{"formula": "H2MnO2", "sg": "C2/m", "case": "+2% uniaxial strain along [100]", "xc": "rev-vdW-DF2", "unit-cell edge length a [Å]": 5.836, "cell parameter along the b axis [Å]": 3.294, "cell length c [Å]": 4.602, "density ρ [g/cm³]": 3.339, "⟨d_NN⟩ [Å]": 1.222, "shortest H–neighbor distance in the first coordination shell [Å]": 0.980, "experimental value": "unstrained H2MnO2 (P-3m1): density 3.26 g/cm³"}
{"formula": "In₂GaAlSb₄", "sg": "P3m1, #156", "case": "-2.4% biaxial strain in the (11-20) plane", "xc": "PBE", "unit-cell edge length a [Å]": 4.470, "cell length c [Å]": 14.60, "density ρ [g/cm³]": 5.237, "⟨d_NN⟩ [Å]": 2.720, "shortest Al–neighbor distance in the first coordination shell [Å]": 2.667, "largest Al–ligand distance in the first coordination shell [Å]": 2.737}
{"formula": "HfMgZn₄", "sg": "Pmma, #51", "case": "+0.75% biaxial strain in the (001) plane", "xc": "PBE", "unit-cell edge length a [Å]": 5.298, "cell parameter along the b axis [Å]": 5.224, "cell length c [Å]": 7.258, "density ρ [g/cm³]": 7.676, "⟨d_NN⟩ [Å]": 2.716, "shortest Hf–neighbor distance in the first coordination shell [Å]": 2.949}
{"formula": "MoPAs", "sg": "Cmc2₁, #36", "case": "+1.2% uniaxial strain along [100]", "xc": "r²SCAN", "unit-cell edge length a [Å]": 3.241, "cell parameter along the b axis [Å]": 11.49, "cell length c [Å]": 5.136, "density ρ [g/cm³]": 7.008, "⟨d_NN⟩ [Å]": 2.355, "shortest P–neighbor distance in the first coordination shell [Å]": 2.289}
{"formula": "SnSiO4", "sg": "C2", "xc": "LDA", "unit-cell edge length a [Å]": 5.164, "cell parameter along the b axis [Å]": 9.246, "cell length c [Å]": 8.696, "density ρ [g/cm³]": 3.372, "⟨d_NN⟩ [Å]": 1.690, "β (conventional cell) [°]": 90.26}
{"formula": "MgIn3", "sg": "P4/mmm", "case": "started as P4/mmm", "xc": "PBE", "unit-cell edge length a [Å]": 3.357, "cell length c [Å]": 9.107, "density ρ [g/cm³]": 5.968, "⟨d_NN⟩ [Å]": 3.231, "smallest separation between any indium atom and another atom [Å]": 3.189}
{"formula": "Mo₂PTe₂", "sg": "R-3m, #166", "xc": "PBE+D3(BJ)", "unit-cell edge length a [Å]": 3.728, "density ρ [g/cm³]": 7.587, "⟨d_NN⟩ [Å]": 2.567}
{"formula": "Cu₃Sn", "sg": "Pmmn, #59", "xc": "PBE", "unit-cell edge length a [Å]": 4.346, "cell parameter along the b axis [Å]": 5.499, "cell length c [Å]": 4.905, "density ρ [g/cm³]": 8.766, "⟨d_NN⟩ [Å]": 2.650, "shortest Cu–neighbor distance in the first coordination shell [Å]": 2.619, "experimental value": "a = 4.32, b = 5.49, c = 4.74 Å (diffraction, on the paper's own axes), density 8.9 g/cm³ (orthorhombic Cu3Ti type)"}
{"formula": "Hf₃Ni₂Si₃", "sg": "Cmcm, #63", "case": "+0.5% biaxial strain in the (001) plane", "xc": "LDA", "unit-cell edge length a [Å]": 3.802, "cell parameter along the b axis [Å]": 9.722, "cell length c [Å]": 12.69, "density ρ [g/cm³]": 10.44, "⟨d_NN⟩ [Å]": 2.421, "shortest Si–neighbor distance in the first coordination shell [Å]": 2.250, "experimental value": "Hf3Ni2Si3 (Cmcm): a = 3.831, b = 9.862, c = 13.003 Å (diffraction, on the paper's own axes); unstrained Hf3Ni2Si3 (orthorhombic, Cmcm): density 9.97 g/cm³ (X-ray density, X-ray diffraction)"}
{"formula": "SnGe₃Si₂N₈", "sg": "Pm, #6", "case": "+1.6% biaxial strain in the (001) plane", "xc": "PBEsol", "unit-cell edge length a [Å]": 8.071, "cell parameter along the b axis [Å]": 3.126, "cell length c [Å]": 8.039, "density ρ [g/cm³]": 4.771, "⟨d_NN⟩ [Å]": 1.806, "shortest Si–neighbor distance in the first coordination shell [Å]": 1.743}
{"formula": "Sb4SeTe5", "sg": "P1", "case": "-0.5% biaxial strain in the (010) plane", "xc": "r2SCAN+D3(BJ)", "unit-cell edge length a [Å]": 4.216, "cell parameter along the b axis [Å]": 7.360, "cell length c [Å]": 10.46, "density ρ [g/cm³]": 6.329, "⟨d_NN⟩ [Å]": 2.954, "shortest Se–neighbor distance in the first coordination shell [Å]": 2.769}
{"formula": "Co₂HfSi₂", "sg": "I4/mmm, #139", "case": "+0.8% uniaxial strain along [001]", "xc": "PBEsol", "unit-cell edge length a [Å]": 3.681, "cell length c [Å]": 9.598, "density ρ [g/cm³]": 9.005, "⟨d_NN⟩ [Å]": 2.344, "shortest Si–neighbor distance in the first coordination shell [Å]": 2.217, "largest Si–ligand distance in the first coordination shell [Å]": 2.325}
{"formula": "Ru3Ni", "sg": "Pmmm", "case": "+2% biaxial strain in the (001) plane", "xc": "PBEsol", "unit-cell edge length a [Å]": 2.694, "cell parameter along the b axis [Å]": 3.780, "cell length c [Å]": 5.122, "density ρ [g/cm³]": 11.52, "⟨d_NN⟩ [Å]": 2.525, "shortest Ni–neighbor distance in the first coordination shell [Å]": 2.561}
{"formula": "SrCo2P4", "sg": "Fddd", "xc": "PBE", "unit-cell edge length a [Å]": 5.199, "cell parameter along the b axis [Å]": 9.341, "cell length c [Å]": 19.14}
{"formula": "In₂GaAl₃N₆", "sg": "Cm, #8", "case": "+0.8% uniaxial strain along [010]", "xc": "PBEsol", "unit-cell edge length a [Å]": 11.90, "cell parameter along the b axis [Å]": 3.275, "cell length c [Å]": 7.784, "density ρ [g/cm³]": 5.262, "⟨d_NN⟩ [Å]": 1.942, "shortest In–neighbor distance in the first coordination shell [Å]": 2.087}
{"formula": "SrNbO2Se", "sg": "P4/mmm", "case": "at 5 GPa", "xc": "LDA", "unit-cell edge length a [Å]": 4.005, "cell length c [Å]": 5.014, "density ρ [g/cm³]": 6.019, "⟨d_NN⟩ [Å]": 2.269, "shortest Nb–neighbor distance in the first coordination shell [Å]": 2.002, "largest Nb–ligand distance in the first coordination shell [Å]": 2.002}
{"formula": "NbW₂Mo₃", "sg": "C2/m, #12", "xc": "r²SCAN", "unit-cell edge length a [Å]": 9.522, "cell parameter along the b axis [Å]": 4.512, "cell length c [Å]": 5.500, "density ρ [g/cm³]": 12.86, "⟨d_NN⟩ [Å]": 2.744, "β (conventional cell) [°]": 125.1}
{"formula": "WVO4", "sg": "Cmmm", "xc": "PBE", "unit-cell edge length a [Å]": 6.645, "cell parameter along the b axis [Å]": 6.853, "cell length c [Å]": 2.862, "density ρ [g/cm³]": 7.614, "⟨d_NN⟩ [Å]": 1.967, "shortest O–neighbor distance in the first coordination shell [Å]": 1.942}
{"formula": "CdHgZn₆S₈", "sg": "P3m1, #156", "xc": "PBEsol", "unit-cell edge length a [Å]": 3.857, "cell length c [Å]": 25.59, "density ρ [g/cm³]": 4.846, "⟨d_NN⟩ [Å]": 2.351}
{"formula": "CuO", "sg": "P4₂/mmc, #131", "case": "-1.2% uniaxial strain along [001]", "xc": "PBE", "unit-cell edge length a [Å]": 2.968, "cell length c [Å]": 5.099, "density ρ [g/cm³]": 5.881, "⟨d_NN⟩ [Å]": 1.956, "shortest O–neighbor distance in the first coordination shell [Å]": 1.956, "largest O–ligand distance in the first coordination shell [Å]": 1.956, "experimental value": "unstrained CuO (C2/c): density 6.45 g/cm³ (298 K)"}
{"formula": "HfZrN₂", "sg": "Amm2, #38", "xc": "PBEsol", "unit-cell edge length a [Å]": 5.415, "cell parameter along the b axis [Å]": 3.144, "cell length c [Å]": 5.445, "density ρ [g/cm³]": 10.67, "⟨d_NN⟩ [Å]": 2.260}
{"formula": "Zn2SSe", "sg": "P3m1", "case": "-1% biaxial strain in the (0001) plane", "xc": "PBEsol", "unit-cell edge length a [Å]": 3.840, "cell length c [Å]": 25.59, "density ρ [g/cm³]": 4.915, "⟨d_NN⟩ [Å]": 2.349, "shortest S–neighbor distance in the first coordination shell [Å]": 2.308, "largest S–ligand distance in the first coordination shell [Å]": 2.339}
{"formula": "Sn₂SSe", "sg": "R-3m, #166", "xc": "PBE", "unit-cell edge length a [Å]": 4.208, "cell length c [Å]": 20.60, "density ρ [g/cm³]": 5.495, "⟨d_NN⟩ [Å]": 2.955}
{"formula": "ZnFeSe₂", "sg": "P-4m2, #115", "xc": "rev-vdW-DF2", "unit-cell edge length a [Å]": 3.967, "cell length c [Å]": 5.375, "density ρ [g/cm³]": 5.481, "⟨d_NN⟩ [Å]": 2.481, "shortest Se–neighbor distance in the first coordination shell [Å]": 2.481, "largest Se–ligand distance in the first coordination shell [Å]": 2.481}
{"formula": "Ni2GeSi", "sg": "Pmn21", "case": "-1% biaxial strain in the (010) plane", "xc": "PBE", "unit-cell edge length a [Å]": 3.369, "cell parameter along the b axis [Å]": 5.378, "cell length c [Å]": 5.675, "density ρ [g/cm³]": 7.045, "⟨d_NN⟩ [Å]": 2.320, "shortest Ge–neighbor distance in the first coordination shell [Å]": 2.364}
{"formula": "SrHfCo₂Ga₁₀", "sg": "Pmmm, #47", "xc": "LDA", "unit-cell edge length a [Å]": 4.097, "cell parameter along the b axis [Å]": 6.666, "cell length c [Å]": 8.221, "density ρ [g/cm³]": 7.997, "⟨d_NN⟩ [Å]": 2.526}
{"formula": "CaMn₃Sn₄O₁₂", "sg": "Im-3, #204", "xc": "PBE+U", "unit-cell edge length a [Å]": 7.912}
{"formula": "Sn₃GeSi₈", "sg": "Cm, #8", "case": "-2% uniaxial strain along [010]", "xc": "PBEsol", "unit-cell edge length a [Å]": 15.05, "cell parameter along the b axis [Å]": 3.950, "cell length c [Å]": 9.717, "density ρ [g/cm³]": 3.904, "⟨d_NN⟩ [Å]": 2.413, "shortest Sn–neighbor distance in the first coordination shell [Å]": 2.532}
{"formula": "MgAl₂S₂Se₂", "sg": "R-3m, #166", "case": "-2.4% biaxial strain in the (0001) plane", "xc": "PBE+D3(BJ)", "unit-cell edge length a [Å]": 3.694, "cell length c [Å]": 37.80, "density ρ [g/cm³]": 3.349, "⟨d_NN⟩ [Å]": 2.288, "shortest Mg–neighbor distance in the first coordination shell [Å]": 2.529, "largest Mg–ligand distance in the first coordination shell [Å]": 2.529}
{"formula": "Mo₂SSe₃", "sg": "Imm2, #44", "case": "+1% biaxial strain in the (010) plane", "xc": "r2SCAN+D3(BJ)", "unit-cell edge length a [Å]": 3.302, "cell parameter along the b axis [Å]": 25.61, "cell length c [Å]": 5.719, "density ρ [g/cm³]": 6.330, "⟨d_NN⟩ [Å]": 2.490, "shortest S–neighbor distance in the first coordination shell [Å]": 2.411}
{"formula": "Gd₂Ag₂Pb", "sg": "P4/mbm, #127", "xc": "PBE+U", "unit-cell edge length a [Å]": 8.222, "cell length c [Å]": 3.787}
{"formula": "HfSiO4", "sg": "I41/amd", "xc": "PBE", "unit-cell edge length a [Å]": 6.646, "cell length c [Å]": 6.014, "density ρ [g/cm³]": 6.766, "⟨d_NN⟩ [Å]": 1.722, "shortest O–neighbor distance in the first coordination shell [Å]": 1.638, "largest O–ligand distance in the first coordination shell [Å]": 1.638, "experimental value": "a = 6.572, c = 5.963 Å (zircon-type tetragonal, earlier structure determination), density 6.95 g/cm³ (zircon type (hafnon), synthetic)"}